Task: estimate the WC result for K5LiAs2 (space group R-3m).
Answer: electron band mass 0.13 mₑ

Task: estimate the r2SCAN result for Sc5Bi4Se (space group I4/mmm).
Answer: unit cell dimension a 4.186 Å, c 29.49 Å, ρ 7.324 g/cm³, average distance from each atom to its closest neighbor 2.882 Å and minimum distance between any two atoms 2.731 Å

Task: estimate the HSE06 result for SrCa2Zn2 (space group P4/mbm).
Answer: density of states within about 0.4 eV of the Fermi energy 0.618 states/eV per atom

Q: What does HSE06 give for a Pt_Hf (q = 0) center in HfPtSe6Zr (space group P3m1, trigonal) (36-atom cell)?
A: The calculated widest DOS gap near the Fermi level E_F is 0.507 eV and the calculated HOMO-LUMO energy gap ΔE_HL is 0.507 eV.

Task: estimate the LAK result for Br2Ca3ClP (space group P4/mmm, tetragonal).
Answer: directionally averaged hole effective mass (harmonic mean) 0.508 mₑ and energy relative to the composition-weighted average of Ca3PBr3 and Ca3PCl3 in their Pm-3m forms 5.510 meV/atom

Task: estimate the PBEsol result for a Pd_Mg center in wurtzite magnesium telluride (1 in 36).
Answer: total magnetization of the cell 2 μ_B and maximum local spin moment 0.668 μ_B

Task: estimate the N12-SX result for the (010) surface of InAl3P2As2 (space group Cm) (4.0 Å film).
Answer: electron affinity 3.3 eV

Q: What does LDA give for a sheet of Pt2Se3Te (space group P21/m) (3 layers)?
A: The density of states within about 0.2 eV of the Fermi energy is 0.282 states/eV per atom.

Task: estimate the LDA result for a V_U (q = 0) center in B4UW (space group Cmmm, orthorhombic) (24-atom cell) (remark: doubtful).
Answer: total magnetization of the cell 0.969 μ_B

Task: estimate the r2SCAN+SOC result for the (110) face of Al3CuRu2 (space group P4/mmm, tetragonal) (8.6 Å film).
Answer: calculated electronic band gap 0.0 eV

Q: What does PBEsol give for AlCuPtTi (space group F-43m, cubic)?
A: The ΔE_f is -0.7 eV atom⁻¹.

Q: What does r2SCAN+rVV10 give for a Cd_Tl center in I2RbTl (space group R3m, rhombohedral) (1 in 7)?
A: The total magnetization of the cell is 1 μ_B and the maximum local spin moment is 0.521 μ_B.

Q: What does r2SCAN+rVV10 give for a V_Pt (q = 0) center in CoF6Pt (space group P-31c, trigonal) (48-atom cell)?
A: The total magnetization of the cell is 22 μ_B and the maximum local spin moment is 2.903 μ_B.

Q: What does HSE06 give for AlCs6Sb3 (space group P2_1/m, monoclinic)?
A: The unit cell dimension a is 11.06 Å, the b lattice parameter is 6.570 Å and the c is 12.83 Å.
In the lab, it shows a = 10.845, b = 6.507, c = 12.707 Å (diffraction structure determination, on the paper's own axes).

Q: What does r2SCAN give for a Sb_Sn (q = 0) center in MnO8SbSn2 (space group Cmmm, orthorhombic) (24-atom cell, from the pure elements) (remark: doubtful)?
A: The E_form is 1.2 eV.

Task: estimate the LDA result for a Rh_Ti center in Au2Ti (space group I4/mmm, tetragonal) (1 in 9) (remark: doubtful).
Answer: total magnetization of the cell 0.011 μ_B

Q: What does PET-OMat-S (machine-learned potential) give for Al4CaIr2Rh (space group R-3m, rhombohedral)?
A: The lowest zone-center optical phonon frequency (negative if imaginary) is 83.22 1/cm.

Q: What does GFN1-xTB (tight binding) give for a V_Pt (q = 0) center (site 2 of 4) in ordered PtS1.5Se0.5 (space group P3m1, trigonal) (36-atom cell)?
A: The calculated HOMO-LUMO energy gap ΔE_HL is 0.000 eV.

Task: estimate the HSE06 result for the (001) face of ordered In0.5Al0.5Se (space group C2/c, monoclinic) (22.1 Å film).
Answer: average distance from each atom to its closest neighbor 2.534 Å, slab thickness d between the centres of the outermost atoms 21.07 Å and minimum distance between any two atoms 2.270 Å

Task: estimate the r2SCAN result for the (10-10) face of Au6SiSr (space group R-3m, rhombohedral) (9.7 Å film).
Answer: surface energy γ 0.6 J/m^2

Task: estimate the LDA result for an isolated sheet of HNbS2 (space group R3m, rhombohedral) (2 layers).
Answer: cleaving energy 0.3 J/m^2

Q: What does r2SCAN give for the (100) face of GdRbTe4 (space group P4/nbm, tetragonal) (10.1 Å film)?
A: The maximum local spin moment is 6.806 μ_B.

Q: What does vdW-DF give for the (001) face of AsBaF (space group Cmcm, orthorhombic) (10.8 Å film) (remark: doubtful)?
A: The workfunction is 2.5 eV.

Task: estimate the r2SCAN result for I substituting for Se in Sc2Se (space group P-3m1) (1 in 9).
Answer: density of states within about 0.4 eV of the Fermi energy 1.078 states/eV per atom